DFT results

Task: estimate the RPBE result for trigonal SrAl2Si2 [P-3m1].
Answer: calculated electronic band gap 0.00 eV

Task: estimate the revPBE result for 4H-zinc(II) sulfide (+1.6% biaxial strain in the (0001) plane, other dimensions held).
Answer: calculated electronic band gap 2.01 eV
In experiments on unstrained ZnS (4H, P63mc), the band gap is 3.85 eV.

Task: estimate the GLLB-SC result for orthorhombic BaAg2SnS4 [I222] (+1% biaxial strain in the (001) plane, other dimensions held).
Answer: calculated electronic band gap 1.44 eV
As measured, unstrained BaAg2SnS4 (orthorhombic, I222) has a band gap of 1.88 eV (single crystal).

Q: What does PBE give for triclinic Li3AlAs2Mo2O14 [P-1] (+2.4% uniaxial strain along [001], other dimensions held)?
A: The calculated electronic band gap is 2.79 eV.

Q: What does LDA give for orthorhombic As3N5 [Imm2] (+2.4% biaxial strain in the (100) plane)?
A: The calculated electronic band gap is 1.05 eV.

Task: estimate the r2SCAN result for trigonal Au3Ag2 [P-3m1].
Answer: calculated electronic band gap 0.00 eV

Task: estimate the PBE result for tetragonal Ca3Mg2 [P4/mbm].
Answer: calculated electronic band gap 0.00 eV

Task: estimate the PBEsol result for trigonal ordered Si0.375Ge0.625 [P3m1].
Answer: calculated electronic band gap 0.21 eV

Task: estimate the LDA result for monoclinic PtPdNi2Si2Ge2 [Pm].
Answer: calculated electronic band gap 0.00 eV

Q: What does HSE06@PBE give for cubic Rb4GeS4 [P-43m] (-4.5% biaxial strain in the (001) plane)?
A: The calculated electronic band gap is 3.60 eV.

Task: estimate the HSEsol result for In3GaN4 [Pm] (+3% uniaxial strain along [010], other dimensions held).
Answer: calculated electronic band gap 0.90 eV

Task: estimate the PBE0@PBE result for ilmenite-type potassium metaantimonate (on the lattice of AgSbO3).
Answer: calculated electronic band gap 5.26 eV

Task: estimate the revPBE result for beta-tellurium(VI) oxide.
Answer: calculated electronic band gap 1.20 eV
As measured, it has a band gap of 3.25 eV (VF3-type rhombohedral (phase I, beta-TeO3), powder).

Q: What does HSEsol give for gamma-Ba4Ta2O9 [P63/m] (-1.2% biaxial strain in the (0001) plane)?
A: The calculated electronic band gap is 5.62 eV.

Task: estimate the r2SCAN result for rhombohedral ordered Ga0.75Al0.25As [R3m].
Answer: calculated electronic band gap 1.16 eV
In experiments on Ga0.75Al0.25As (alloy, F-43m), the band gap is 1.81 eV (film, 300 K, direct, reflectivity).

Q: What does PBEsol give for orthorhombic barium difluoride [Pnma] (on the lattice of PbF2)?
A: The calculated electronic band gap is 7.09 eV.
Experimentally, unstrained BaF2 (Fm-3m) has a band gap of 10.5 eV.

Task: estimate the HSE06@PBE result for SiGe3O8 [Immm] (+3% biaxial strain in the (001) plane, other dimensions held).
Answer: calculated electronic band gap 3.24 eV

Task: estimate the PBEsol result for tetragonal Na2Mn2PAs [P4mm] (no spin).
Answer: calculated electronic band gap 0.00 eV

Q: What does GW (G₀W₀@PBE) give for tetragonal NaLiAsPN4 [I-4] (+1.5% uniaxial strain along [001])?
A: The calculated electronic band gap is 5.59 eV.

Q: What does revPBE give for rhombohedral ordered Sc0.75Al0.25N [R-3m] (-1.5% uniaxial strain along [11-20], other dimensions held)?
A: The calculated electronic band gap is 0.29 eV.

Q: What does HSE06@PBE give for orthorhombic CaZn3Te4 [Amm2]?
A: The calculated electronic band gap is 1.81 eV.

Q: What does HSE06 give for cubic sodium tantalum oxide [Pm-3m] (+1.5% uniaxial strain along [001])?
A: The calculated electronic band gap is 3.55 eV.
Experiment gives unstrained NaTaO3 (perovskite, Pnma) a band gap of 4.0 eV (approximate).

Task: estimate the PBE0 result for hexagonal rubidium nickel trichloride [P63/mmc].
Answer: calculated electronic band gap 4.77 eV

Q: What does BLYP give for tetragonal YAlN2 [P4/mmm]?
A: The calculated electronic band gap is 0.65 eV.

Q: What does PBEsol give for an atomically thin sheet of W2MoS3Se3 (+1% biaxial strain in its plane)?
A: The calculated electronic band gap is 1.44 eV.

Q: What does LDA give for monoclinic Hf2TiS6 [C2/m]?
A: The calculated electronic band gap is 0.29 eV.

Q: What does PBEsol give for an atomically thin sheet of GeSc2Te4?
A: The calculated electronic band gap is 0.72 eV.

Task: estimate the PBE+D3(BJ) result for Ga2Al2Sb3As [Fmm2].
Answer: calculated electronic band gap 0.41 eV

Task: estimate the HSE06@PBE result for orthorhombic Cd3SSeTe [Imm2] (+2% biaxial strain in the (001) plane).
Answer: calculated electronic band gap 1.20 eV

Q: What does r2SCAN give for rhombohedral chromium trifluoride [R-3c]?
A: The calculated electronic band gap is 2.26 eV.

Q: What does PBE give for rutile (titania) (+3% biaxial strain in the (100) plane)?
A: The calculated electronic band gap is 1.81 eV.
Experiment gives unstrained TiO2 (rutile, P42/mnm) a band gap of 3.05 eV (298 K).

Task: estimate the mBJ result for orthorhombic lead zirconate titanate 50/50 [Amm2].
Answer: calculated electronic band gap 2.91 eV